| crystal | symmetry | case | functional | remark | atomic volume [Å³ per atom] | lab value |
|---|---|---|---|---|---|---|
| tetragonal Li2CdSiS4 | I-4, No. 82 | - | DFT (PBE) | - | 21 | - |
| CaFe2O4 | I41/amd | - | DFT (PBEsol) | - | 12 | - |
| rhombohedral Mg3ZnO4 | R-3m, No. 166 | -0.5% axial strain in the [0001] direction | PBE+D3(BJ) | - | 9 | - |
| tetragonal Sr2HfRuO6 | I4/m, No. 87 | - | r2SCAN meta-GGA | - | 13 | - |
| cubic LaLuAl2O6 | Fm-3m, No. 225 | - | DFT (PBEsol) | - | 10 | - |
| Hf2TiVN4 | P4mm | at 4 GPa | r2SCAN meta-GGA | - | 10 | - |
| cubic Si5Ge3 | P-43m, No. 215 | (111) biaxial strain, ε = +1.2% | Tersoff (force field) | - | 21 | - |
| hexagonal sodium sulphide (Na2S) | P6_3/mmc, No. 194 | - | SevenNet-l3i5 (machine-learned potential) | - | 21 | Na2S (Fm-3m): volume = 23.39 Å³/atom (diffraction) |
| orthorhombic Hf3ZrN2 | Amm2, No. 38 | +2.4% axial strain in the [001] direction | PET-MAD-S 1.6 (machine-learned potential) | - | 16 | - |
| hexagonal Ni6Ge2P | P-62m, No. 189 | (0001) biaxial strain, ε = +1% | SevenNet-l3i5 (machine-learned potential) | - | 12 | - |
| Ba2TiTaO6 | P4/mmm | - | MACE-MPA-0 (machine-learned potential) | - | 14 | - |
| CoNiSi4 | P4/mmm | +1% uniaxial strain along [001] | DFT (PBE) | - | 13 | - |
| monoclinic Sc3YAl2N6 | C2/m, No. 12 | - | MACE-MPA-0 (machine-learned potential) | - | 11 | - |
| trigonal InGa2As2Sb | P3m1, No. 156 | - | MACE-MPA-0 (machine-learned potential) | - | 28 | - |
| orthorhombic potassium telluride (K2Te) | Pnma, No. 62 | - | DFT (PBEsol) | - | 40 | K2Te (Fm-3m): volume = 45.15 Å³/atom (diffraction) |
| KAg4In6 | P-6m2 | - | DFT (PBEsol) | - | 23 | - |
| rock-salt scandium nitride | - | - | DFT-LDA | - | 11 | volume = 11.39 Å³/atom (diffraction) |
| rock-salt NaCl | Fm-3m | - | PBE+D3(BJ) | - | 22 | volume = 22.42 Å³/atom (295 K, diffraction) |
| tetragonal W3MoO12 | P4/mmm, No. 123 | - | PET-OMat-S (machine-learned potential) | - | 14 | - |
| cubic TiCo | Pm-3m, No. 221 | - | TPSS | not the ground state | 13 | - |
| simple cubic bismuth | - | - | r2SCAN meta-GGA | - | 34 | Bi (R-3m): volume = 35.38 Å³/atom (diffraction) |
| tetragonal HfWO5 | I4mm, No. 107 | - | SevenNet-l3i5 (machine-learned potential) | - | 20 | - |
| In2Ga2SeTe3 | Fmm2 | +1.2% biaxial strain in the (001) plane | PET-OMAD-S (machine-learned potential) | - | 28 | - |
| α-Sr2VO4 | I4/mmm | - | r2SCAN meta-GGA | - | 13 | volume = 13.22 Å³/atom (diffraction) |